First-principles data

At the r²SCAN level, MgLuPdAg (F-43m) shows a cell volume per atom of 19.1 Å^3/atom. At the HSE level, Ba2Au2SnSbGe4 (Amm2) shows a cell volume per atom of 24.9 Å^3/atom. According to GGA-PBEsol, cubic tetranickel nitride (-0.8% isotropic strain within the (001) plane) has a cell volume per atom of 9.8 Å^3/atom. According to r²SCAN+D3(BJ), TaTi2 (Cmmm) has a cell volume per atom of 17.0 Å^3/atom. At the r²SCAN+SOC level, LuScZnIn (I4/mmm) (+3% isotropic strain within the (110) plane) shows a cell volume per atom of 22.0 Å^3/atom. According to r²SCAN, FrBiBr6 (R-3) has a cell volume per atom of 37.5 Å^3/atom. According to PET-OMat-S (machine-learned potential), Ba4Ca3ScSb4 (I-42m) has a cell volume per atom of 36.8 Å^3/atom. At the rSCAN level, V3Ta2NbC6 (P-3m1) shows a cell volume per atom of 10.1 Å^3/atom. At the r²SCAN+SOC level, ZrTa3Ga2 (Fmm2) shows a cell volume per atom of 17.5 Å^3/atom. At the GGA-PBEsol level, Zn2ZrN2 (P-3m1) shows a cell volume per atom of 12.3 Å^3/atom. According to MACE-MPA-0 (machine-learned potential), AlB3N3P (R3m) has a cell volume per atom of 8.5 Å^3/atom. At the revTPSS level, GaBP2 (P3m1) (+3% isotropic strain within the (0001) plane) shows a cell volume per atom of 16.5 Å^3/atom. According to rev-vdW-DF2, Bi2S2Se (R3m) has a cell volume per atom of 27.0 Å^3/atom. Measurements on CaCd2Sb2 (P-3m1) at ambient pressure find a volume of 28.44 Å³/atom (diffraction). At the r²SCAN level, CaCd2Sb2 (P-3m1) (P = 8 GPa) shows a cell volume per atom of 25.3 Å^3/atom. According to HSE, Cd3Zn2S4Te (Imm2) has a cell volume per atom of 24.7 Å^3/atom. At the HSE12 level, CaBi2SnO6 (R3) (uniaxial [11-20] strain of +1%) (remark: doubtful) shows a cell volume per atom of 15.2 Å^3/atom. According to SG4, Mg3Ir2RhSi3 (P-62m) has a cell volume per atom of 14.5 Å^3/atom. At the MACE-MPA-0+D3(BJ) (machine-learned potential) level, Ba3Sr3Te2Se4 (C2) shows a cell volume per atom of 35.3 Å^3/atom. At the rev-vdW-DF2 level, ScHf3Zr2 (P-62m) shows a cell volume per atom of 22.7 Å^3/atom. In experiments on Co (P63/mmc), the volume is 11.07 Å³/atom (diffraction). According to AM05, hcp cobalt (P6_3/mmc) has a cell volume per atom of 10.3 Å^3/atom. Experimentally, Ba2SnO4 (I4/mmm) has a volume of 16.17 Å³/atom (diffraction). At the GGA-PBEsol level, barium orthostannate (Pbam) shows a cell volume per atom of 16.6 Å^3/atom. At the vdW-DF3-opt1 level, Hf2RhCu3 (P4mm) (at 8 GPa) shows a cell volume per atom of 14.3 Å^3/atom. According to HSE, SrPt3Ga2 (P6/mmm) has a cell volume per atom of 18.4 Å^3/atom. According to DFT-LDA, Al5PN2Sb2 (Imm2) has a cell volume per atom of 17.6 Å^3/atom.